* RbV₂OSe₂ [P4/mmm]: r²SCAN+rVV10 calculated band gap 0.00 eV
* Lu₃H₂O₃F [Imm2]: r²SCAN+rVV10 net magnetic moment 0.00 μB per atom
* LiScSiO4 [Pnma]: r²SCAN net magnetic moment 0.00 μB per atom
* Sr₃MnNb₂O₉ [P3̄m1]: HSE06 band gap by HSE06 2.36 eV
* CuBe2AlSe4 [Pc]: DD-r²SCANH with spin-orbit coupling excess of the least direct gap over the band gap by DD-r2SCANH 0.00 eV
* Ba₃Pb₃V₄O₁₆ [R3]: r²SCAN net magnetic moment 0.00 μB per atom
* K₂Cu₃FeS₄ [P4₂/nnm]: r²SCAN formation energy -0.81 eV per atom
* Rh₂CuZn₄Sn [R3m]: r²SCAN net magnetic moment 0.00 μB per atom
* K₂CuSb [Cmcm]: r²SCAN+rVV10 density 3.45 g/cm³, energy above competing phases 30 meV/atom, cohesive energy 2.58 eV/atom
* Ba2B7O8N3 [C2]: PBEsol, Reuss's bound at 300 K Reuss bulk modulus at 300 K by PBEsol 42 GPa
* andreyivanovite (CrFeP) [Pnma], ISPIN = 1: r²SCAN formation energy -0.28 eV per atom
* ReP₃ [Pnma]: r²SCAN formation energy -0.41 eV per atom
* antiperovskite silver sulfide iodide [Pm3̄m]: r²SCAN+rVV10 volume 23.9 Å³ per atom [lab value: volume 23.39 Å³/atom (diffraction)]
* AlSiO₂(PO₄) [I222]: GGA-PBE formation energy -2.62 eV per atom
* LaIrAs [I41md], compare: mixture: RPBE against the same mixture energy in RPBE above the mixture of its competing phases 35 meV per atom
* lithium triborate (LiB₃O₅) [P1]: r²SCAN volume 8.1 Å³ per atom [lab value: LiB3O5 (Pna21): volume 8.91 Å³/atom (273 K, diffraction)]
* K₂BaO₂ [P3̄m1]: r²SCAN+rVV10 volume 20.8 Å³ per atom
* Ta2Co5B2P [P4/mbm]: r²SCAN formation energy -0.40 eV per atom
* CsSn [C2/c]: HSE06 calculated least direct gap 1.58 eV
* LiLaMn2O6 [Pmc21]: r²SCAN largest altermagnetic splitting 0.18 eV, mean altermagnetic splitting 0.023 eV, lead of the best altermagnetic order over the best other 2.4 meV per magnetic atom
* HfZrP [P6₃mc]: r²SCAN net magnetic moment 0.09 μB per atom
* NaMg₃InTe₅ [P3m1]: DD-r²SCANH with spin-orbit coupling excess of the least direct gap over the band gap by DD-r2SCANH 0.19 eV
* VReB [Cmcm]: GGA-PBE shear modulus 186.2 GPa
* Cu₂Mn₃O₈ [C2/m]: r²SCAN+rVV10 largest atomic moment 2.49 μB, magnetisation 0.00 T, lead of parallel spins over the best other order -2 meV per magnetic atom